DFT results

With GGA-PBE, we obtain for LuNaO2 (P6_3/mmc, #194) a volume per atom of 13.7 A^3/atom.
Measurements on CrLiMo2O8 (P-1) find an ordered moment of 2.3 μB (for Cr, low-temperature neutron diffraction). With r²SCAN+U, we obtain for CrLiMo2O8 (P2, #3) a largest atom-resolved magnetic moment of 2.38 Bohr magnetons, a saturation magnetization of 0.00 T and an energy change from FM to the most stable non-FM ordering of -1 meV per magnetic atom.
Calculations on Co2Fe2Ir3Rh (P-6m2, #187) with r²SCAN yield a formation energy of -0.03 eV/atom.
With r²SCAN, we obtain for ClMoS (F-43m, #216) a volume per atom of 19.4 A^3/atom.
Calculations on Na3O4P (I-42m, #121) with HSE yield a net magnetization of 0.00 μB/atom.
With GGA-PBE, we obtain for Ti3Co (Pm-3n) a formation energy of -0.14 eV/atom.
Calculations on Be2PdPt (I4/mmm, #139) with GGA-PBEsol yield a volumetric mass density of 11.97 g/cm^3 and a density of states at the Fermi level of 0.26 per eV per atom.
With r²SCAN+rVV10, we obtain for RaSc2Se4 (Pnma, #62) a volume per atom of 26.3 A^3/atom.
With HSE, we obtain for ordered Cs0.5Li0.5F (Ima2, #46) a theoretical minimum vertical gap between the valence and conduction bands of 8.38 eV.
Calculations on AlF4Tl (I4/mcm, #140) with r²SCAN yield a theoretical VBM–CBM gap of 4.74 eV.
Calculations on CoIrS3 (Pna2_1, #33) with HSE yield a theoretical minimum vertical gap between the valence and conduction bands of 1.11 eV.
Calculations on Br2HLu (P6_3/mmc, #194) with HSE yield a theoretical minimum vertical gap between the valence and conduction bands of 4.70 eV.
With GGA-PBE, we obtain for O10Ru3Sr2 (C2/m, #12) (spin-restricted) a formation energy of -1.49 eV/atom.
With derived from the RPA on formation and cohesion (on PBEsol's orbitals), we obtain for CeO4Sr2 (Pbam, #55) a ΔEf per O atom (RPA) of -5.74 eV.
Calculations on AgAu2I3 (P-42_1m, #113) with r²SCAN+rVV10 yield a shear modulus of 7 GPa and a Young modulus of 19 GPa.
With r²SCAN, we obtain for LiNiSb (F-43m) a volume per atom of 16.8 A^3/atom.